Computed values

compound & symmetry & case & functional & remark & result & experimental value \\
\hline
titanium copper nitride Ti$_3$CuN & Cmcm & (010) surface plane & DFT-r2SCAN & - & surface energy 2.14 J/m^2 & - \\
Sc2Mo3O12 & Pbcn & - & DFT-r2SCAN & - & surface oxygen vacancy formation energy 4.51 eV & - \\
AgCdInS3 & P21 & - & DFT-HSE06 & - & calculated band-gap energy 1.73 eV & - \\
Tl3TaSe4 & I-43m & - & r²SCAN+rVV10 & - & ΔE$_f$ -0.68 eV atom⁻¹ & - \\
cesium lanthanum vanadium oxide Cs$_3$LaV$_2$O$_8$ & P-3m1 & - & DFT-r2SCAN & - & volume 20.2 Å³/atom & - \\
hafnium carbide Hf$_4$C$_3$ & R-3m & (0001) surface plane & the study of adsorption in HSE06 (starting from r²SCAN's structures) & - & adsorption energy E$_{ads}$ of CO calculated with the HSE06 hybrid functional -3.112 eV & - \\
Si$_3$As$_4$ & I-42m & - & r²SCAN+rVV10 & - & shallow-donor binding energy in the hydrogenic effective-mass approximation 29.9 meV; donor Bohr radius 16.9 Å; static relative permittivity ε$_r$ screening a point charge 14.1 & - \\
barium bismuth oxide Ba$_3$BiO$_6$ & P2$_1$/c & - & DFT-r2SCAN & - & volume 18.4 Å³/atom & - \\
titanium vanadium rhenium oxide Ti$_4$V$_7$ReO$_{28}$ & R3 & - & DFT-r2SCAN & - & net spin moment 0.00 μB per atom & - \\
BaCaSi & Pnma & - & HSE06 with spin-orbit coupling & - & calculated band-gap energy 0.67 eV & - \\
indium vanadium oxide In$_2$VO$_5$ & Pnma & - & DFT-HSE06 & - & volume 11.6 Å³/atom & volume = 11.62 Å³/atom (diffraction) \\
CuAsSe & Pnma & compare: mixture & DFT (LDA) & - & volume in the local-density approximation 20.35 Å³/atom; LDA formation energy -0.101 eV atom⁻¹ & CuAsSe (Pbcn): volume = 21.29 Å³/atom (diffraction) \\
MnGa$_7$(BF$_4$)$_8$ & P1 & - & DFT-HSE06 & - & calculated band-gap energy 2.04 eV & - \\
Ba(ClO$_3$)$_2$ & Fdd2 & - & derived from a search for surface states (r²SCAN) & may differ on a face or cut of like energy & surface-to-bulk band gap ratio (semilocal DFT) 96 % & - \\
Ca$_2$PO$_3$N & Pnma & - & r²SCAN+rVV10 & - & ΔE$_f$ -2.71 eV atom⁻¹ & - \\
calcium palladium germanide Ca$_2$Pd$_{12}$Ge$_7$ & P-6 & (12-31) surface plane & DFT-r2SCAN & - & surface energy 1.10 J/m^2 & - \\
FeCd$_3$Zn$_4$Sn$_8$Sb$_{16}$ & I-4 & - & DFT-HSE06 & - & calculated band-gap energy 0.55 eV & - \\
Zr2WSi2 & P4/mbm & - & DFT-r2SCAN & - & bulk elastic modulus 181 GPa & - \\
Ni$_2$Pt$_3$ intermetallic & P-1 & (012) surface plane & DFT-r2SCAN & - & surface energy 1.83 J/m^2 & - \\
yttrium nickel silicide YNi$_2$Si$_2$ & I4/mmm & (103) surface plane & RPBE & on (103), next to Ni & dissociative adsorption barrier of gas-phase H$_2$ (RPBE) 0.31 eV; dissociation barrier of adsorbed H$_2$ (RPBE) 0.42 eV; transition-state energy E$_{TS}$ for dissociative adsorption of H$_2$ with the RPBE functional 0.31 eV & - \\
ordered BeSnAs$_{0.5}$P$_{1.5}$ & C2 & - & DFT-HSE06 & - & calculated band-gap energy 1.46 eV & - \\
radium niobium oxide Ra$_2$Nb$_2$O$_7$ & Cmcm & - & DFT-r2SCAN & - & position of the hole polaron level relative to the valence band edge 1.77 eV; energy gain upon hole self-trapping 0.69 eV & - \\
ScTi$_2$Co$_3$ intermetallic & P4/mmm & (110) surface plane & DFT-r2SCAN & - & E$_{ad}$ of O using r²SCAN -2.713 eV & - \\
forsterite (Mg2SiO4) & Pnma & N on O's site & the study of a defect (r²SCAN, along one configuration coordinate) & - & acceptor emission bandwidth at RT 0.783 eV & - \\
MnCoAl$_2$ intermetallic & P4/mmm & (102) surface plane & DFT-r2SCAN & - & surface energy 1.94 J/m^2 & - \\
Cu$_2$GeSeS$_2$ & Cmc2$_1$ & (100) surface plane & DFT-r2SCAN & - & valence band maximum below the vacuum level 4.97 eV & - \\
Ta8Au & I4/mmm & (110) surface & DFT-r2SCAN & - & surface energy 2.40 J/m^2 & - \\
orthorhombic LuFeO$_3$ & - & (121) surface plane & DFT-r2SCAN & - & surface energy 1.29 J/m^2 & - \\
barium yttrium iron oxide Ba$_2$YFeO$_5$ & P2$_1$/c & - & r²SCAN (on a learned potential's structures, which DFT didn't relax again where its forces were small, with any size correction from that potential's own relaxations) & - & copper interstitial migration energy along the most favorable pathway 0.998 eV & - \\
lead titanium tungsten oxide Pb$_{27}$Ti$_2$WO$_{33}$ & P1 & - & r²SCAN+rVV10 & the magnetic order is undecided & maximum on-site magnetic moment 0.28 Bohr magnetons; magnetization 0.01 T; magnitude of the spin polarisation P at the Fermi energy 3 % & - \\
titanium niobium carbide TiNb$_5$C$_5$ & C2/m & - & DFT-r2SCAN & - & modulus of elasticity in shear 171 GPa; Young's modulus E 422 GPa & - \\
MgIn$_2$GeN$_4$ & I-42m & hydrogen at an interstitial site & DFT-r2SCAN & may include the filling of a band & H binding energy (one added atom) -1.13 eV & - \\